| formula | space group | system | functional | result | measured |
|---|---|---|---|---|---|
| N5NbZr4 | #12 | point defect O_N (next to 6 Zr), dopant: O, 20% | r2SCAN | a-axis length 10.76 angstrom; lattice constant b 3.217 angstrom; lattice constant c 7.921 angstrom; average of the 6 shortest interatomic distances from the doping site 2.377 angstrom; relative change in volume per atom 0.512 % | - |
| FMnO | #62 | - | rev-vdW-DF2 | a-axis length 11.33 angstrom; lattice constant b 3.718 angstrom; lattice constant c 3.237 angstrom; mass density 4.381 g/cm3; ⟨dNN⟩ 1.900 angstrom; average spacing between adjacent layers 5.664 angstrom | - |
| NbO5Ta | #25 | - | PBE | a-axis length 3.849 angstrom; lattice constant b 7.392 angstrom; lattice constant c 6.245 angstrom | - |
| GeSn | #216 | - | PBEsol | a-axis length 6.109 angstrom; mass density 5.574 g/cm3; ⟨dNN⟩ 2.645 angstrom; mean separation ⟨d⟩ between germanium and its 4 closest neighbors 2.645 angstrom | - |
| AsClFe2 | #99 | point defect S_Cl, dopant: S, 12.5% | rev-vdW-DF2 | a-axis length 3.445 angstrom; lattice constant c 5.924 angstrom; average of the 4 shortest interatomic distances from the doping site 2.237 angstrom; relative change in volume per atom -0.962 % | - |
| AlInPt | #216 | - | PBEsol | a-axis length 6.156 angstrom | - |
| Zr | #63 | point defect Ca_Zr, 6.25% Ca-doped, under -1.5% (10-10) epitaxial strain | PBE | a-axis length 3.174 angstrom; lattice constant b 5.742 angstrom; lattice constant c 5.096 angstrom; average of the 12 shortest interatomic distances from the doping site 3.249 angstrom; relative change in volume per atom 0.955 % | - |
| tetragonal perovskite O3PbTi | - | point defect Sb_Ti, +2% biaxial strain in the (001) plane, 1/8 doping | PBEsol | a-axis length 3.952 angstrom; lattice constant c 4.017 angstrom; average of the 6 shortest interatomic distances from the doping site 1.995 angstrom; relative change in volume per atom -0.377 % | - |
| Mg5O7Zn2 | #12 | - | r2SCAN | a-axis length 9.459 angstrom; lattice constant b 4.220 angstrom; lattice constant c 6.670 angstrom | - |
| nevskite (BiSe) | P-3m1 | - | PBE+D3(BJ) | a-axis length 4.217 angstrom; lattice constant c 22.61 angstrom | a = 5.99 Å (298 K) |
| Ge2MoSi2W | #38 | - | r2SCAN | a-axis length 4.616 angstrom; lattice constant b 4.621 angstrom; lattice constant c 7.993 angstrom | - |
| HfZrS2Se2 | P3m1 | Br substituting for Se (next to 3 Hf), 1 in 8 | PBE+D3(BJ) | a-axis length 3.657 angstrom; lattice constant c 11.88 angstrom; average of the 3 shortest interatomic distances from the doping site 2.770 angstrom; relative change in volume per atom -0.213 % | - |
| MoSSe3W | #156 | point defect P_Se (site 2 of 3), 1 out of 12 | PBE+D3(BJ) | a-axis length 3.250 angstrom; lattice constant c 12.39 angstrom; average of the 3 shortest interatomic distances from the doping site 2.428 angstrom; relative change in volume per atom -1.399 % | - |
| TiO2 | P3121 | P substituting for O, 1 in 18 | PBE | a-axis length 5.798 angstrom; lattice constant c 6.388 angstrom; average of the 2 shortest interatomic distances from the doping site 2.422 angstrom; relative change in volume per atom 2.032 % | - |
| HfN8Zr7 | #12 | - | PBE | a-axis length 11.24 angstrom; lattice constant b 6.496 angstrom; lattice constant c 5.614 angstrom; β (conventional cell) 109.5 deg | - |
| Ga3InSb4 | #8 | point defect Cd_In, 1 out of 4 | PBE | a-axis length 16.62 angstrom; lattice constant b 4.408 angstrom; lattice constant c 7.752 angstrom; average of the 4 shortest interatomic distances from the doping site 2.789 angstrom; relative change in volume per atom -0.455 % | - |
| Si4TiZr | #38 | - | PBE | a-axis length 3.628 angstrom; lattice constant b 3.622 angstrom; lattice constant c 14.24 angstrom; mass density 4.463 g/cm3; ⟨dNN⟩ 2.544 angstrom; shortest interatomic distance d_min 2.409 angstrom | - |
| CdHgSSe | Pmm2 | Bi substituting for S, 1 in 8 | PBEsol | a-axis length 4.295 angstrom; lattice constant b 4.286 angstrom; lattice constant c 5.940 angstrom; average of the 4 shortest interatomic distances from the doping site 2.803 angstrom; relative change in volume per atom 2.317 % | - |
| Mo4S3Se5 | #8 | - | r²SCAN+D3(BJ) | a-axis length 11.26 angstrom; lattice constant b 6.506 angstrom; lattice constant c 7.453 angstrom; mass density 6.192 g/cm3; ⟨dNN⟩ 2.452 angstrom; β (conventional cell) 120.7 deg | - |
| C | #69 | point defect P_C, 1 out of 48 | r²SCAN+rVV10 | a-axis length 2.479 angstrom; lattice constant b 4.294 angstrom; average of the 3 shortest interatomic distances from the doping site 1.624 angstrom | - |
| AlCo2Ta | #123 | point defect Cu_Co, dopant: Cu, 12.5% | PBEsol | a-axis length 2.773 angstrom; lattice constant c 6.552 angstrom; average of the 13 shortest interatomic distances from the doping site 2.673 angstrom; relative change in volume per atom 0.992 % | - |
| WMoS2Se2 | P-6m2 | V substituting for Mo, 1 in 4 | PBE+D3(BJ) | a-axis length 3.211 angstrom; lattice constant c 12.38 angstrom; average of the 6 shortest interatomic distances from the doping site 2.467 angstrom; relative change in volume per atom -0.656 % | - |
| wurtzite BP | - | - | PBE | a-axis length 3.200 angstrom; lattice constant c 5.306 angstrom; mass density 2.950 g/cm3; ⟨dNN⟩ 1.964 angstrom; mean separation ⟨d⟩ between boron and its 4 closest neighbors 1.970 angstrom | BP (sphalerite, F-43m): density = 2.97 g/cm³ (theoretical (X-ray) density) |
| Bi4GeSnTe8 | #12 | - | rev-vdW-DF2 | a-axis length 27.80 angstrom; lattice constant b 4.401 angstrom; lattice constant c 7.643 angstrom; mass density 7.305 g/cm3; ⟨dNN⟩ 3.068 angstrom; β (conventional cell) 95.41 deg | - |
| Cu5Zr | #216 | point defect Ti_Zr, 1 out of 4 | PBEsol | a-axis length 6.765 angstrom; average of the 16 shortest interatomic distances from the doping site 2.807 angstrom; relative change in volume per atom -1.340 % | - |
| ZrSnTe | P4/nmm | - | PBE | a-axis length 4.097 angstrom; lattice constant c 8.769 angstrom; mass density 7.614 g/cm3; ⟨dNN⟩ 3.014 angstrom; shortest interatomic distance d_min 2.897 angstrom | a = 4.06, c = 8.705 Å (single crystal, 296 K, single-crystal X-ray diffraction), density = 7.826 g/cm³ (tetragonal, calculated from X-ray cell) |
| B2 MoTa | - | point defect Hf_Ta, 1 out of 16 | PBEsol | a-axis length 3.201 angstrom; average of the 8 shortest interatomic distances from the doping site 2.798 angstrom; relative change in volume per atom 0.399 % | - |
| baddeleyite-type NbNO | P21/c | - | PBE | a-axis length 4.996 angstrom; lattice constant b 5.047 angstrom; lattice constant c 5.212 angstrom; mass density 6.305 g/cm3; ⟨dNN⟩ 2.009 angstrom; β (conventional cell) 99.82 deg | a = 4.97, b = 5.033, c = 5.193 Å (298 K, X-ray diffraction, on the paper's own axes) |
| In5As2Sb3 | R3m | - | PBEsol | a-axis length 4.492 angstrom; lattice constant c 55.05 angstrom | - |
| 3R-CuLaO2 | - | point defect N_O, 1 out of 16 | PBE | a-axis length 3.869 angstrom; lattice constant c 17.05 angstrom; mean shortest interatomic distance from the doping site 1.757 angstrom; relative change in volume per atom 0.272 % | - |
| Al2C4Nb3Ti3 | #156 | - | r2SCAN | a-axis length 3.108 angstrom; lattice constant c 18.77 angstrom | - |
| BiCl6Li | #148 | point defect Ni_Li, 1 out of 4 | PBEsol | a-axis length 6.257 angstrom; lattice constant c 17.03 angstrom; average of the 6 shortest interatomic distances from the doping site 2.303 angstrom; relative change in volume per atom -1.918 % | - |